First-principles data

Task: estimate the HSE06 result for the Nb4GaC2P (11-20) surface in No. 187 (8.0 Å slab).
Answer: computed electronic band gap 0.00 eV

Q: What does HSE06 give for ScWO4 in No. 65?
A: The computed electronic band gap is 0.00 eV.

Q: What does r2SCAN+D4 give for ordered ZnS0.6Se0.4 in No. 5?
A: The computed electronic band gap is 2.37 eV.

Q: What does HISS give for TiV5CrMo in No. 71?
A: The computed electronic band gap is 0.00 eV.

Task: estimate the HSE06 result for the ordered In0.2Ga0.8As (100) surface in No. 119 (8.1 Å slab).
Answer: computed electronic band gap 1.57 eV
Experiment gives In0.2Ga0.8As (alloy, F-43m) a band gap of 1.13 eV (film, 300 K, direct, epitaxial single crystal on (100) GaAs, n = 1e17 to 1e18 cm-3, electroreflectance).

Q: What does HSE06 give for the NaSnF2Br (010) surface in No. 11 (4.0 Å slab)?
A: The computed electronic band gap is 5.00 eV.

Task: estimate the PBEsol result for a (110)-cut slab of SrLa2 (≈8-Å-thick layer).
Answer: computed electronic band gap 0.00 eV

Task: estimate the HSE03 result for the CuSbSe (100) surface in No. 31 (3.8 Å slab).
Answer: computed electronic band gap 0.62 eV

Task: estimate the HISS result for the eta-UO3 (100) surface (5.2 Å slab).
Answer: computed electronic band gap 5.04 eV
As measured, bulk UO3 (phase not stated) has a band gap of 2.3 eV.

Task: estimate the HSE06+D3(BJ) result for a two-dimensional crystal of PtNiS4 in No. 10 (thickness 1 layer).
Answer: computed electronic band gap 1.30 eV

Q: What does optB88-vdW give for the Pt5In (010) surface in No. 65 (6.0 Å slab)?
A: The computed electronic band gap is 0.00 eV.

Q: What does r2SCAN+D3(BJ) give for a two-dimensional crystal of 1T-TaTe2 in No. 164 (4-layer slab)?
A: The computed electronic band gap is 0.00 eV.
Experimentally, bulk TaTe2 (C2/m) has a band gap of 0 eV (metallic, no gap).

Q: What does HSEsol give for a (10-10)-cut slab of Hf6ZnSn2 (thickness t ≈ 13 Å (ordered-cell indices), In substitution at the outermost Sn sites)?
A: The computed electronic band gap is 0.00 eV.

Task: estimate the optPBE-vdW result for Zr3O in No. 167.
Answer: computed electronic band gap 0.00 eV

Q: What does HSE06 give for the Sr2Pt2In (100) surface in No. 15 (19.9 Å slab)?
A: The computed electronic band gap is 0.00 eV.

Q: What does TASK give for ordered Cd0.5Hg0.5S in No. 33?
A: The computed electronic band gap is 1.47 eV.